DFT-r2SCAN predicts that Mo3As in I-42m, no. 121 has a magnetization M of 0.00 μ_B/atom.
r²SCAN+U+rVV10 gives CuMg(OH)3 in P212121 a magnetization M of 0.00 μ_B/atom.
r²SCAN+D4 gives W12Po2Se11S11 in P3, no. 143 a magnetization M of 0.00 μ_B/atom.
r²SCAN+rVV10 predicts that Sc2Pr2SrO7 in Cmc2_1, no. 36 (remark: 4f moments left out) has a magnetization M of 0.00 μ_B/atom.
r²SCAN+rVV10 predicts that ZnCdLiTe3 in P-3m1, no. 164 has a magnetization M of 0.00 μ_B/atom.
DFT-r2SCAN predicts that NaTa3N4 in P-3m1 has a magnetization M of 0.00 μ_B/atom.
DFT-r2SCAN predicts that Nb3HfC3 in I4_132, no. 214 has a magnetization M of 0.00 μ_B/atom.
DFT-r2SCAN gives Ta2MgB6 in R-3m, no. 166 a magnetization M of 0.00 μ_B/atom.
DFT-r2SCAN predicts that DyLi3As2 in P-3m1, no. 164 (remark: 4f moments left out) has a magnetization M of 0.00 μ_B/atom.
DFT-r2SCAN predicts that half-Heusler IrMnSb (remark: the magnetic order is undecided) has a magnetization M of 1.15 μ_B/atom. As measured, IrMnSb (F-43m) has a saturation moment per atom of 1.27 μB (C1_b half-Heusler).
DFT-r2SCAN gives VScC2 in R-3m, no. 166 a magnetization M of 0.00 μ_B/atom.
DFT-r2SCAN predicts that Ru2Eu3H10 in P-4m2, no. 115 (remark: the magnetic order is undecided) has a magnetization M of 1.38 μ_B/atom.
DFT-r2SCAN gives Ba2CaO6 in C2/c, no. 15 a magnetization M of 0.00 μ_B/atom.
DFT-r2SCAN predicts that SiBCP in P3m1, no. 156 has a magnetization M of 0.00 μ_B/atom.
r²SCAN+rVV10 gives Hg10GdLiSe4S8 in Pc, no. 7 (remark: the magnetic order is undecided) a magnetization M of 0.29 μ_B/atom.
r²SCAN+rVV10 predicts that DyCsS2 in P6_3/mmc, no. 194 (remark: 4f moments left out) has a magnetization M of 0.00 μ_B/atom.
r²SCAN+rVV10 gives half-Heusler FeTaSb in F-43m, no. 216 a magnetization M of 0.00 μ_B/atom.
r²SCAN+rVV10 gives tetragonal DyOCl (remark: 4f moments left out) a magnetization M of 0.00 μ_B/atom. Experimentally, DyOCl (P4/nmm) has a saturation moment per atom of 3.067 μB (tetragonal PbFCl-type, single crystal, in a saturating field, along a, 2 K, magnetometry).
r²SCAN0 gives LuBa26O26N in Fm-3m, no. 225 a magnetization M of 0.00 μ_B/atom.
DFT-r2SCAN predicts that LiCd2AlSiP4 in C2 has a magnetization M of 0.00 μ_B/atom.
DFT-HSE06 predicts that Hf3Sc4O12 in R-3, no. 148 has a magnetization M of 0.00 μ_B/atom.
r²SCANh gives Zn2SiO4 in R-3, no. 148 a magnetization M of 0.00 μ_B/atom.
DFT-r2SCAN predicts that Th8C7O in Fm-3m, no. 225 has a magnetization M of 0.00 μ_B/atom.
r²SCAN+rVV10 predicts that Al3AsSe6 in P31m, no. 157 has a magnetization M of 0.00 μ_B/atom.